compound; space group; system; method; remark; result; experiment
MoReSe4; Cm; -; rev-vdW-DF2; -; average DOS within approximately ±0.2 eV of the Fermi level 0.412 states/eV per atom; -
W₄Se₇S; -; Sb incorporated on the W sublattice (next to 6 Se) in a sheet, doped with 8.33% antimony; PBE; doubtful; "total spin magnetic moment of the cell 0.000 μ_B; highest spin magnetic moment among all atomic sites 0.000 μ_B"; -
PtNiAl2; I4/mmm; -; AM05; -; average DOS within approximately ±0.4 eV of the Fermi level 0.411 states/eV per atom; -
NbSiC₂; #156; Sb incorporated on the Si sublattice (site 1 of 3), 1 in every 9 substituted; PBEsol; -; average DOS within approximately ±0.4 eV of the Fermi level 0.365 states/eV per atom; -
α-SnO; P4/nmm; sheet, 3 layers; rev-vdW-DF2; -; electron affinity (EA) 3.82 eV; SnO (P4/nmm): electron affinity 3.8 eV (printed film about 4 nm thick, UPS)
Rh₂CuO₄; #227; -; CHGNet 0.3.0 (machine-learned potential); -; average volume per atom 11.4 Å^3/atom; Rh2CuO4 (I41/amd): volume 10.76 Å³/atom (295 K, diffraction)
Al₂MnTe₄; #121; Ge incorporated on the Al sublattice, 1 in every 8 substituted; PBE; -; "lattice parameter a 6.007 Å; c lattice constant 12.54 Å; average nearest-neighbor distance at the 4-coordinate dopant site 2.771 Å; change in cell volume per atom 0.472 %"; -
In2GaAlO6; Cm; -; PBE; doubtful; hole effective mass (harmonic mean over directions) 0.715 m_0; -
ZnMg₃S₂Te₂; #35; Se incorporated on the S sublattice, 1 in every 8 substituted; PBEsol; -; "lattice parameter a 8.428 Å; lattice constant b 8.540 Å; c lattice constant 5.921 Å; average nearest-neighbor distance at the 4-coordinate dopant site 2.574 Å; change in cell volume per atom 0.939 %"; -
Al₂GaInN₄; #82; (100) slab, film thickness 6.8 Å; PBE0@PBE; -; electron affinity (EA) 4.04 eV; -
InGa2As3; Imm2; (100) surface, 6.1 Å film; HSE06@PBE; -; electron affinity (EA) 4.49 eV; -
NiPdFeMn; #99; -; PBEsol; -; bulk modulus 177 GPa; -
In₂Sc₂YN₅; #8; neutral N-site vacancy (next to 3 In and 3 Sc), 30-atom cell, μ_i = μ_i(pure element); PBEsol; -; defect formation energy 2.33 eV; -
Pt₅Ni₃GeSi₃; #6; -; PBE; -; average volume per atom 14.3 Å^3/atom; -
Al₃Ru₂; #139; Ga incorporated on the Al sublattice (next to 6 Al and 8 Ru), 1 in every 15 substituted; PBE; -; average DOS within approximately ±0.4 eV of the Fermi level 0.319 states/eV per atom; -
GeSi₉; #160; As incorporated on the Si sublattice (site 8 of 9), doped with 11.1% arsenic; PBEsol; -; "lattice parameter a 3.865 Å; c lattice constant 47.35 Å; average nearest-neighbor distance at the 4-coordinate dopant site 2.411 Å; change in cell volume per atom 0.682 %"; -
K₂NO₈I; #119; -; MACE-MPA-0 (machine-learned potential); -; highest Gamma-point phonon wavenumber of the calculated cell 817.5 cm^-1; -
tin(IV) fluoride (SnF₄); #139; 2D form, layer count 3; r²SCAN+D3(BJ); -; "average nearest-neighbor distance ⟨d_NN⟩ 1.944 Å; thickness between the outermost atoms 11.51 Å; average spacing between adjacent layers 3.887 Å"; -
ZrCdSb₂; #156; -; PBEsol; -; formation energy from the elements -0.07 eV per atom; -
SnCdPbTe₂Se; #8; -; PET-OMat-S (machine-learned potential); -; formation energy from the elements -0.37 eV per atom; -
NbTaLu₂O₈; #3; -; BLYP; -; "theoretical widest gap in the density of states around E_F 3.496 eV; theoretical HOMO-LUMO gap 3.496 eV"; -
hafnium titanate (HfTiO₄); #11; -; PBEsol; -; "theoretical widest gap in the density of states around E_F 3.545 eV; theoretical HOMO-LUMO gap 3.545 eV"; HfTiO4 (orthorhombic, Pbcn): optical gap 3.42 eV (nanostructure, nanocrystalline sputtered film, allowed indirect transition, optical transmission)
Al₂GaNAs₂; #44; neutral Al antisite on the Ga site, 30-atom cell, μ_i = μ_i(pure element); PET-MAD-S 1.6 (machine-learned potential); -; defect formation energy -0.93 eV; -
LuRbSe₂; #166; (112̄0) slab, film thickness 8.3 Å; PBE; -; electron affinity (EA) 2.30 eV; -
niobium phosphide (NbP); #109; (110) slab, film thickness 14.2 Å; HSE03; doubtful: the step to a band edge, which was taken from another method's bands, may not hold here; ionisation energy 3.88 eV; -
RuCoAl4; R-3m; (11-20) surface, 6.1 Å film; SevenNet-l3i5 (machine-learned potential); -; surface energy 1.28 J m-2; -
Ga₂PN; #115; -; r2SCAN; doubtful: it includes the strain energy of another functional's geometry; mixing energy relative to GaN and GaP in the F4̄3m structure 252.7 meV/atom; -
Ga2AlInO6; R3; -; SevenNet-l3i5 (machine-learned potential); -; "transverse sound velocity v_t of the polycrystalline aggregate 3.753 km s⁻¹; Debye characteristic temperature from elastic data 572.0 K"; -
BaTiTe2H2; Pmm2; neutral H vacancy (1-fold site), under +0.75% of biaxial strain in the (100) plane (on the ordered crystal's own axes), 24-atom cell, from the pure elements; PBE; -; defect formation energy 0.21 eV; -
titanium oxybromide (TiOBr); #59; -; LDA; -; average volume per atom 16.7 Å^3/atom; volume 18.77 Å³/atom (diffraction)
Ga₃PAs₂; #44; (010) slab, film thickness 5.9 Å; PET-OMat-S (machine-learned potential); -; surface energy 0.60 J m-2; -
PdCoGe₂; #31; -; PBEsol; -; formation energy from the elements -0.34 eV per atom; -